Calculated properties

Task: estimate the r2SCAN result for the (100) surface of HfGeO$_{4}$ [Cmmm, #65] (9.9 Å thick film).
Answer: theoretical minimum direct band gap 1.228 eV

Task: estimate the HSE06@PBE result for MgZnAl4O8 [F-43m].
Answer: theoretical max. energy gap near E$_{F}$ 6.384 eV and theoretical HOMO-LUMO gap 6.384 eV

Q: What does PBE+D3(BJ) give for the (100) surface of Au$_{9}$HgSn$_{2}$ [C2, #5] (8.7 Å thick film)?
A: The work function is 4.57 eV.

Task: estimate the r2SCAN+rVV10 result for Li4SrCaNb4O14 [Amm2] (remark: doubtful: it includes the strain energy of another functional's geometry).
Answer: enthalpy of formation -2.88 eV/atom

Task: estimate the PBEsol result for Zr$_{5}$AuSn$_{3}$ [P6$_{3}$/mcm, #193].
Answer: near-Fermi-level density of states (DOS, window half-width ≈ 0.4 eV) 0.777 states/eV per atom

Q: What does HSE06@PBE give for the (001) surface of Na4SnS4 [P-421c] (7.0 Å film)?
A: The theoretical VBM–CBM gap is 3.03 eV.
As measured, bulk Na4SnS4 (tetragonal, second modification) has a band gap of 3.25 eV.

Task: estimate the MACE-MPA-0 (machine-learned potential) result for the (110) surface of Ta2W [P4/mmm] (4.6 Å film).
Answer: surface energy per unit area 2.61 J/m^2

Q: What does LDA give for a neutral Si-on-Ti antisite in TiSiO$_{4}$ [F$\bar{4}$3m, #216] (24-atom supercell)?
A: The theoretical max. energy gap near E$_{F}$ is 3.702 eV and the theoretical HOMO-LUMO gap is 3.702 eV.

Q: What does HSE06@PBE give for the (110) surface of chalcopyrite LiInTe$_{2}$ [I$\bar{4}$2d, #122] (9.2 Å thick film)?
A: The E$_{vac}$ − E$_{CBM}$ is 3.70 eV.

Q: What does PBE give for the (010) surface of CuSn$_{4}$ [Ccce, #68] (18.1 Å thick film)?
A: The surface energy per unit area is 0.36 J/m^2.

Task: estimate the SCAN result for Pb$_{2}$NiWO$_{6}$ [Fm$\bar{3}$m, #225].
Answer: enthalpy of formation -1.74 eV/atom

Task: estimate the LDA result for the (0001) surface of Na3As-type Rb$_{3}$As [P6$_{3}$/mmc, #194] (5.4 Å thick film) (remark: doubtful: it includes the strain energy of another functional's geometry).
Answer: surface energy per unit area 0.25 J/m^2

Task: estimate the PBE result for the (110) surface of antifluorite Rb2Se [Fm-3m] (5.7 Å film).
Answer: theoretical VBM–CBM gap 1.57 eV

Task: estimate the LDA result for the (11$\bar{2}$0) surface of Ca$_{2}$Y$_{2}$CAs$_{2}$ [P$\bar{6}$m2, #187] (6.2 Å thick film).
Answer: near-Fermi-level density of states (DOS, window half-width ≈ 0.2 eV) 0.691 states/eV per atom

Q: What does PBE+D3(BJ) give for AuScSSe [P3m1]?
A: The volume per atom is 23.6 Å³/atom.

Q: What does PBE give for the (11-20) surface of NbWMo [P3m1] (11.2 Å film) (remark: doubtful: it includes the strain energy of another functional's geometry)?
A: The surface energy per unit area is 2.77 J/m^2.

Task: estimate the r2SCAN result for a neutral vacancy on the S sublattice (6-fold site) in Nb$_{3}$S$_{4}$ [P6$_{3}$/m, #176] (S-rich case, periodic cell with 28 atoms).
Answer: ΔE$_{f}$ 3.59 eV

Q: What does PBEsol give for As substituting for Si (site 3 of 3) in Ge5Si3 [P1] (1 in 12)?
A: The theoretical max. energy gap near E$_{F}$ is 0.364 eV and the theoretical HOMO-LUMO gap is 0.000 eV.

Q: What does SevenNet-0 (machine-learned potential) give for InCu$_{3}$O$_{2}$ [R$\bar{3}$m, #166] (remark: doubtful: it relaxed to a cell whose proportions differ from the given one's by over 8%; without LO-TO splitting)?
A: The highest-frequency Γ mode without LO–TO splitting is 571 1/cm.

Q: What does PBE give for the (010) surface of orthorhombic ZnSb [Pbca] (7.8 Å film)?
A: The VBM depth below vacuum is 4.52 eV.

Task: estimate the PBEsol result for the (001) surface of rocksalt CsI (15.3 Å thick film).
Answer: E$_{vac}$ − E$_{CBM}$ 1.56 eV
As measured, CsI (Pm-3m) has an electron affinity of 0.1 eV.

Task: estimate the r2SCAN result for the (111) surface of Na$_{2}$PtH$_{6}$ [Fm$\bar{3}$m, #225] (12.5 Å thick film).
Answer: VBM depth below vacuum 6.11 eV

Task: estimate the PBE result for the (100) surface of LaPt$_{2}$GeSi [P4/nmm, #129] (4.4 Å thick film).
Answer: surface energy per unit area 1.14 J/m^2

Task: estimate the r2SCAN+rVV10 result for a neutral Br interstitial in rhombohedral CrBr$_{3}$ (32-atom supercell).
Answer: theoretical max. energy gap near E$_{F}$ 1.062 eV and theoretical HOMO-LUMO gap 1.062 eV
When undoped CrBr3 (R-3) is measured, the optical gap is 1.68 eV (4.2 K, optical absorption).